Task: estimate the PBEsol result for Ta2MoCo (space group P4/mmm, No. 123).
Answer: incompressibility 243 GPa

Q: What does PET-MAD-S 1.6 (machine-learned potential) give for SrScCuSSe2 (space group Cmcm, No. 63)?
A: The incompressibility is 59 GPa.

Q: What does MACE-MPA-0 (machine-learned potential) give for chalcopyrite ZnGeAs2?
A: The incompressibility is 63 GPa.

Task: estimate the MACE-MPA-0 (machine-learned potential) result for Na2TaBiO6 (space group R3, No. 146).
Answer: incompressibility 114 GPa

Task: estimate the PBEsol result for BaLaNi2As2 (space group P-3m1, No. 164).
Answer: incompressibility 85 GPa

Task: estimate the PET-OMat-S (machine-learned potential) result for Sc6GaN7 (space group I4/mmm).
Answer: incompressibility 195 GPa

Q: What does PET-OMat-S (machine-learned potential) give for Be2ZnCdSi4P8 (space group C2, No. 5)?
A: The incompressibility is 79 GPa.

Q: What does SevenNet-0 (machine-learned potential) give for α-AgGaO2 (space group R-3m)?
A: The incompressibility is 128 GPa.
Measurements on it find a bulk modulus of 169 GPa (3-layer polytype, powder, synchrotron XRD to 9.7 GPa).

Q: What does HSE06 give for LaPtAu3 (space group Imm2, No. 44)?
A: The incompressibility is 111 GPa.

Q: What does PET-MAD-S 1.6 (machine-learned potential) give for Sc4C2SbTe (space group P-6m2)?
A: The incompressibility is 95 GPa.

Q: What does PBEsol give for Hf2Ta2V3C7 (space group R-3m, No. 166)?
A: The incompressibility is 301 GPa.

Task: estimate the PET-OMAD-S+D3(BJ) (machine-learned potential) result for Ga2TeS (space group C2/m, No. 12).
Answer: incompressibility 36 GPa

Task: estimate the SevenNet-0 (machine-learned potential) result for Sr2RuH6 (space group Fm-3m, No. 225).
Answer: incompressibility 53 GPa

Q: What does r2SCAN give for Mg4Sc6HfZr (space group I4/mmm, No. 139)?
A: The incompressibility is 57 GPa.

Task: estimate the PBEsol result for ScMo2Al3In (space group Fmm2, No. 42).
Answer: incompressibility 138 GPa

Q: What does PET-MAD-S 1.6 (machine-learned potential) give for Ta3Ge2 (space group P4/mbm, No. 127)?
A: The incompressibility is 176 GPa.

Q: What does PBEsol give for ScInGaAlO6 (space group R3)?
A: The incompressibility is 144 GPa.

Q: What does PET-OMat-S+D3(BJ) (machine-learned potential) give for SnSiS2Te2 (space group P2_1, No. 4)?
A: The incompressibility is 14 GPa.

Task: estimate the SevenNet-l3i5 (machine-learned potential) result for LaY3Ag4O4 (space group I4mm).
Answer: incompressibility 73 GPa

Q: What does LDA give for Sc2AsPO6 (space group R3m, No. 160)?
A: The incompressibility is 99 GPa.

Task: estimate the MACE-MPA-0 (machine-learned potential) result for Sc4Ge2O (space group I4/mmm, No. 139).
Answer: incompressibility 80 GPa

Task: estimate the SevenNet-0+D3(BJ) (machine-learned potential) result for SrS2O6 (space group R3, No. 146).
Answer: incompressibility 13 GPa

Q: What does r2SCAN give for alpha-TeO2 (space group P4_12_12, No. 92)?
A: The incompressibility is 42 GPa.
Measurements on it find a bulk modulus of 43.22 GPa (tetragonal, 298 K, isothermal, Hill average from single-crystal constants, ultrasonic pulse).

Q: What does MACE-MPA-0 (machine-learned potential) give for WIrCo2 (space group Cmcm, No. 63)?
A: The incompressibility is 309 GPa.